Computed values

According to DD-r²SCANH, neutral antisite Zn on the Cd sublattice (Zn_Cd) (site 1 of 2) in Zn3Cd2MgS6 (Cm, monoclinic) (simulation box of 36 atoms) has a calculated largest spacing between adjacent energy levels near the Fermi level of 3.617 eV and a calculated E_gap (HOMO-LUMO) of 3.617 eV.

At the r²SCAN+rVV10 level, H replacing O (H_O) (5-fold site) in orthorhombic calcium titanium oxide (Pnma, orthorhombic) (1 out of 24) shows a calculated largest spacing between adjacent energy levels near the Fermi level of 2.996 eV and a calculated E_gap (HOMO-LUMO) of 0.000 eV. Measurements on undoped CaTiO3 (orthorhombic perovskite, Pnma) find a band gap of 3.5 eV.

According to TM, S replacing P (S_P) in Sn2Be2PAs3 (C2, monoclinic) (1 out of 6) has a calculated largest spacing between adjacent energy levels near the Fermi level of 0.803 eV and a calculated E_gap (HOMO-LUMO) of 0.000 eV.

According to TASK, zinc telluride (F-43m, cubic) has a calculated largest spacing between adjacent energy levels near the Fermi level of 2.521 eV and a calculated E_gap (HOMO-LUMO) of 2.521 eV. When it is measured, the band gap is 2.26 eV.

At the DFT-HSE06 level, a neutral Cl-site vacancy (V_Cl) in TcCoCl6 (P-31m, trigonal) (simulation box of 24 atoms) (remark: doubtful) shows a calculated largest spacing between adjacent energy levels near the Fermi level of 1.096 eV.

At the TPSSh level, As substituting for V (5-fold site) in V2O5 (P-1) (1 in 8) shows a calculated largest spacing between adjacent energy levels near the Fermi level of 2.379 eV and a calculated E_gap (HOMO-LUMO) of 2.379 eV. In experiments on undoped V2O5 (Pmmn), the band gap is 2.2 eV (indirect).

At the DFT-HSE06 level, a neutral N-site vacancy (V_N) (site 1 of 2) in B5N2PAs2 (Cm, monoclinic) (simulation box of 30 atoms) shows a calculated largest spacing between adjacent energy levels near the Fermi level of 0.572 eV, a calculated E_gap (HOMO-LUMO) of 0.519 eV, a total spin moment per cell of 1 μB and a highest spin moment of any atom of 0.250 μB.

At the HSE12 level, Hf replacing Ti (Hf_Ti) in TiZr3O8 (P-43m, cubic) (1 out of 4) shows a calculated largest spacing between adjacent energy levels near the Fermi level of 5.835 eV and a calculated E_gap (HOMO-LUMO) of 5.835 eV.

At the DFT-HSE06 level, Br substituting for Se (next to 2 Mo and 1 Sn) in a sheet of SnMoSe4 (1 in 24) shows a calculated largest spacing between adjacent energy levels near the Fermi level of 0.201 eV and a calculated E_gap (HOMO-LUMO) of 0.000 eV.

At the DFT-r2SCAN level, copper niobate (P-1, triclinic) (remark: not the ground state) shows a calculated largest spacing between adjacent energy levels near the Fermi level of 1.168 eV and a calculated E_gap (HOMO-LUMO) of 1.168 eV. In experiments on CuNb2O6 (phase not stated), the band gap is 1.9 eV (powder, p-type, solution combustion synthesis, calcined at 600 C).

According to DD-r²SCANH, a neutral La-site vacancy (V_La) in LaHCl2 (P6_3/mmc, hexagonal) (simulation box of 32 atoms) has a calculated largest spacing between adjacent energy levels near the Fermi level of 4.008 eV, a calculated E_gap (HOMO-LUMO) of 4.008 eV, a total spin moment per cell of 1 μB and a highest spin moment of any atom of 0.511 μB.

At the DFT-HSE06 level, a neutral Cl-site vacancy (V_Cl) in Rb2GeCl4Br2 (I4/mmm, tetragonal) (simulation box of 36 atoms) shows a calculated largest spacing between adjacent energy levels near the Fermi level of 1.912 eV, a calculated E_gap (HOMO-LUMO) of 0.698 eV, a total spin moment per cell of 1 μB and a highest spin moment of any atom of 0.233 μB.